Computed values

Calculations on an isolated sheet of monoclinic indium monoselenide [C2/m] (layer count 4) with PBE+D3(BJ) yield an ionization energy of 5.42 eV.

With PW91, we obtain for an isolated sheet of ordered Hf0.5Zr0.5S3 [Pm] (layer number N = 1) (remark: doubtful) an ionization energy of 6.02 eV.

Calculations on the (001) surface of rutile HfO2 [P42/mnm] (8.1 Å film) with DFT-LDA yield an ionization energy of 5.30 eV.

With HSE06@PBE, we obtain for a (11-20)-oriented In3P2As surface [P3m1] (8.3 Å slab) an ionization energy of 5.48 eV.

With HSE06@PBE, we obtain for a (11-20)-oriented MgZnSSe surface [P3m1] (8.1 Å slab) an ionization energy of 6.80 eV.

With GGA-PBE, we obtain for the (110) surface of GeSiO4 [C2221] (5.1 Å film) an ionization energy of 8.43 eV.

Calculations on a (010)-oriented Ga3Al2P4As surface [Cm] (3.9 Å slab) with HSE06@PBE yield an ionization energy of 6.11 eV.

Calculations on a (010)-oriented In2AlP2As surface [Cm] (6.2 Å slab) with SCAN yield an ionization energy of 5.50 eV.

With GGA-PBEsol, we obtain for the (110) surface of NaNO2 [Imm2] (11.9 Å film) an ionization energy of 5.65 eV.

Calculations on a (111)-oriented vacancy-ordered double perovskite cesium tin(IV) iodide surface (20.0 Å slab) with r²SCAN yield an ionization energy of 5.84 eV. When Cs2SnI6 (Fm-3m) is measured, the ionisation energy is 5.94 eV (powder, 300 K, UPS).

Calculations on a sheet of BiSbSe2Te [C2/m] (2 layers) with PBE+D3(BJ) yield an ionization energy of 5.25 eV.

Calculations on a (11-20) slab of LaCuO2 (thickness ~8 Å, Y replacing the outermost La atoms) with HSEsol yield an ionization energy of 5.61 eV.